## Ba2CdTe3 in Pnma
r2SCAN+rVV10 results
lattice contribution to the thermal conductivity along a at 300 K (Boltzmann transport, r2SCAN functional): 0.94 W m-1 K-1
κ_lat,b (300 K, BTE, r2SCAN): 1.37 W m-1 K-1
κ_ph ∥ c (300 K, BTE, r2SCAN): 0.80 W m-1 K-1
κ-weighted median phonon MFP (r2SCAN, BTE, 300 K): 18.3 nm
mean κ_lat at 300 K with no phonon–isotope scattering (r2SCAN phonon BTE): 1.05 W m-1 K-1
four-phonon scattering rate of heat-carrying phonons normalized to their total rate at 300 K (Boltzmann equation, r2SCAN functional): 9.0 %

## Nb3GaC2 in No. 194
phonons alone in r2SCAN, at 300 K results
electron mean free path λ at 300 K (r2SCAN, with any SOC correction): 5.0 nm
r2SCAN electron-phonon resistivity at 300 K, SOC-corrected where applicable: 63.87 μΩ cm

## germanium dioxide in No. 205
r2SCAN results
ΔH_f: -1.6 eV atom⁻¹
experimental value: GeO2 (phase not stated): formation enthalpy = -535 kJ/mol

## Y3Zr2N4 in No. 12
PBEsol results
electrical resistivity of a square nanowire 8 nm wide at 300 K: 60.6 μΩ cm

## InGeSe in R-3m
r2SCAN results
calculated E_g (direct): 0.45 eV

## Zr6CuO in No. 2, (121) surface
r2SCAN results
electron work function: 3.8 eV

## CuScSe2 in No. 160
r2SCAN results
G: 29 GPa
Young's modulus: 78 GPa

## 3R-calcium digermanide in No. 166
optB86b-vdW results
total magnetic moment per atom: 0.0 μB per atom

## CaNb2Ru3 in P4/mmm
r2SCAN results
ΔH_f: -0.2 eV atom⁻¹

## MnFe8 in No. 148, (22-43) surface
r2SCAN results
electron work function: 3.8 eV

## MgMo2O4 in No. 227, temperature: 300, mass of: Mg, mass: 300.0
Boltzmann equation in r2SCAN+U, with Mg's mass set to 300 results
average phonon linewidth-to-frequency ratio at 300 K from the r2SCAN+U Boltzmann transport equation with the mass of one element modified: 0.74 %
relative coherence contribution to the lattice thermal conductivity at 300 K (BTE, r2SCAN+U, mass of one element modified): 2.10 %
proportion of heat-carrying phonon scattering caused by 4-phonon interactions at 300 K (Peierls-Boltzmann equation, r2SCAN with a Hubbard U correction, one element assigned a different mass): 12.1 %
phonon MFP at 50% κ_L accumulation at 300 K from the r2SCAN+U BTE with the atomic mass of one element modified: 129.4 nm

## Sr3ZnGa in Cmcm
r2SCAN+rVV10, from the optical spectrum results
free-carrier plasma energy: 2.69 eV

## CuNiMnO4 in No. 91, temperature: 300
Boltzmann equation in the hybrid HSE06 results
average phonon linewidth-to-frequency ratio at 300 K from the Boltzmann transport equation with HSE06: 2.14 %
wave-like tunneling fraction of κ_L at 300 K from the Boltzmann transport equation with HSE06: 19.83 %

## Y2CuGaGe2 in No. 187
r2SCAN results
crystal density: 6.31 g/cm^3
E_hull (compound itself excluded from the hull): 54 meV/atom
cohesive energy E_c: 4.51 eV atom⁻¹
density of states at the Fermi energy: 0.43 per eV per atom

## Rb2TiTeO6 in No. 146, temperature: 300, carriers: holes, doping: 19
r2SCAN's bands with HSE06's correction to the gap (without spin-orbit coupling) results
calculated band gap of the band structure used: 3.95 eV

## chalcopyrite magnesium silicon arsenide
HSE06 results
calculated E_g (direct): 1.76 eV
calculated band gap including spin-orbit coupling: 1.72 eV
experimental value: optical gap = 1.83 eV (at an unstated temperature)